Simulation summary

We ran DFT-PBEsol on SnGe3S2Se2 (R3m) (under 1.5 GPa) (remark: without LO-TO splitting) and found that its highest Γ-point phonon frequency is 253 1/cm.

In experiments on BaSbO3 (breathing-distorted cubic perovskite, Fm-3m), the highest zone-centre phonon is 672 cm⁻¹ (powder, Raman scattering). When BaSbO3 (C2/m) is calculated with MACE-MPA-0 (machine-learned potential) (remark: without LO-TO splitting), the highest Γ-point phonon frequency is 564 1/cm.

When Hf2Ti2O (P-3m1) is calculated with HISS (remark: without LO-TO splitting), the highest Γ-point phonon frequency is 471 1/cm.

When Cd2AsI (I-42d) (at 1 GPa) is calculated with DFT-PBEsol (remark: without LO-TO splitting), the highest Γ-point phonon frequency is 252 1/cm.

We ran DFT-r2SCAN on Ca2AuGa3 (Cm) (remark: without LO-TO splitting) and found that its highest Γ-point phonon frequency is 213 1/cm.

When Ca3NF3 (P21/m) is calculated with DFT-r2SCAN (remark: without LO-TO splitting), the highest Γ-point phonon frequency is 511 1/cm.

We ran DFT-PBEsol on SrScAgSe3 (Cmcm) (remark: without LO-TO splitting) and found that its highest Γ-point phonon frequency is 232 1/cm.

When Ga4P2AsSb (P3m1) (+2% uniaxial deformation along [1-100]) is calculated with SG4 (remark: without LO-TO splitting), the highest Γ-point phonon frequency is 359 1/cm.